Computed values

* Hf₂S₃Se, sheet: r2SCAN meta-GGA electron affinity 5.12 eV
* In2O3 (Fdd2): r2SCAN meta-GGA volume 12.3 Å³ per atom [experiment: In2O3 (R-3c): volume 12.61 Å³/atom (diffraction)]
* monoclinic TiSiS₄ (P2, #3): HSE06 hybrid DFT calculated band gap 1.84 eV
* tetragonal Pb₂CuWO₆ (I4/m, #87), [001] axis strained uniaxially by +3%: PW91 (remark: doubtful: the run may have ended in a false, metastable or unconverged electronic or spin state) net magnetic moment 0.00 μB per atom
* rhombohedral Ga₂AsN (R3m, #160): GGA-PBEsol density of states within about 0.2 eV of the Fermi level 0.141 states/eV per atom
* WMoCSi (P3m1): PET-MAD-S 1.6 (machine-learned potential) (remark: without LO-TO splitting) highest zone-center phonon frequency 643 cm⁻¹
* TiSSe (P3m1): optB88-vdW lowest optical phonon at the zone centre (negative if imaginary) 119.3 cm⁻¹
* rhombohedral CuSnF₆ (R-3, #148), [0001] axis strained uniaxially by -1%: GGA-PBEsol volume 13.5 Å³ per atom [experiment: unstrained CuSnF6 (R-3): volume 13.12 Å³/atom (diffraction)]
* orthorhombic BaPbHfZrO₆ (Pmmm, #47), +3% equibiaxial strain in (001): GGA-PBEsol lattice constant a 4.277 Å, lattice constant b 5.742 Å, lattice constant c 6.046 Å, density 7.943 g/cm³, mean distance to the nearest neighbour 2.250 Å, shortest distance from Pb to its first shell of neighbours 2.871 Å
* rhombohedral MgCdPbGeO₆ (R3, #146): GGA-PBEsol mean electron effective mass 0.19 electron masses
* rhombohedral InAlNSb (R3m, #160): DFT-LDA (remark: doubtful) mean Fermi velocity 4.040 10⁵ m/s
* orthorhombic Au₃NiCu₄Sn₄ (Amm2, #38): revPBE density of states within about 0.4 eV of the Fermi level 0.330 states/eV per atom